- GaNiZrLi (F-43m): hybrid DFT (HSE06) computed energy band gap 1.14 eV
- Mg2LiRbCl6 (C2/c): r2SCAN+rVV10 computed energy band gap 5.51 eV
- Rb2LiNp3S8 (P1): hybrid DFT (HSE06) computed energy band gap 1.38 eV
- Rb2AgF6 (C2/m): hybrid DFT (HSE06) computed energy band gap 2.17 eV
- BaVTe3 (Cmc21): hybrid DFT (HSE06) computed energy band gap 0.00 eV
- C12H12Eu2O16 (P-1): hybrid DFT (HSE06) computed energy band gap 2.82 eV
- Tl2NiSe2O6 (C2/m): r2SCAN+U+rVV10 computed energy band gap 1.72 eV
- Ti3AsSe3 (P63/m): hybrid DFT (HSE06) computed energy band gap 0.00 eV
- Li6PoO6 (R-3m): hybrid DFT (HSE06) computed energy band gap 3.15 eV
- TiPt2S6 (C2/m): hybrid DFT (HSE06) computed energy band gap 1.40 eV
- yttrium chromate(V) (I4122): GW (G0W0@HSE06) computed energy band gap 2.45 eV
- BaPdPtAs2 (I4/mmm): DFT (r2SCAN) computed energy band gap 0.00 eV
- PtAg5Cl12 (P-1): hybrid DFT (HSE06) computed energy band gap 1.14 eV
- C6H4F2 (P21/c): hybrid DFT (HSE06) computed energy band gap 5.45 eV
- HfPd5Cu2 (I4/mmm): DFT (r2SCAN) computed energy band gap 0.00 eV
- C5H9EuN2O8 (C2221): hybrid DFT (HSE06) computed energy band gap 3.56 eV
- Bi2Nb3Ti3 (R32): DFT (r2SCAN) computed energy band gap 0.00 eV
- pentavanadium octasulfide (C2/m): GW (G0W0@HSE06) computed energy band gap 0.95 eV
- SrMgGe2O6 (C2/c): hybrid DFT (HSE06) computed energy band gap 5.21 eV
- FeCs3F6 (Fm-3m): hybrid DFT (HSE06) computed energy band gap 5.33 eV
- CsCeCr2O8 (C2/m): hybrid DFT (HSE06) computed energy band gap 1.92 eV
- AuAg3Se2 (R32): hybrid DFT (HSE06) computed energy band gap 0.61 eV; vs experiment: AuAg3Se2 (I4132): band gap = 0.9 eV (powder, diffuse reflectance)
- Ba4CaH10 (R-3m): hybrid DFT (HSE06) computed energy band gap 1.66 eV
- Fr2YbCl4 (I4/mmm): hybrid DFT (HSE06) computed energy band gap 2.47 eV
- LiAc2RuO6 (P21/c): DFT (r2SCAN) computed energy band gap 1.25 eV
- FeMoB (Cmcm): DFT (r2SCAN) computed energy band gap 0.00 eV
- PaTlRbCl6 (P-31c): hybrid DFT (HSE06) computed energy band gap 3.34 eV
- TaAg2RbBr8 (P-1): r2SCAN+rVV10 computed energy band gap 0.65 eV
- RuY6Te5 (C2/m): r2SCAN+rVV10 computed energy band gap 0.00 eV
- CrInTl2Cl6 (R-3): hybrid DFT (HSE06) computed energy band gap 2.37 eV
- Ni9V2Hf (P4/mmm): DFT (r2SCAN) computed energy band gap 0.00 eV
- HoNaFr2Br6 (Fm-3m): hybrid DFT (HSE06) (remark: 4f levels left out) computed energy band gap 5.58 eV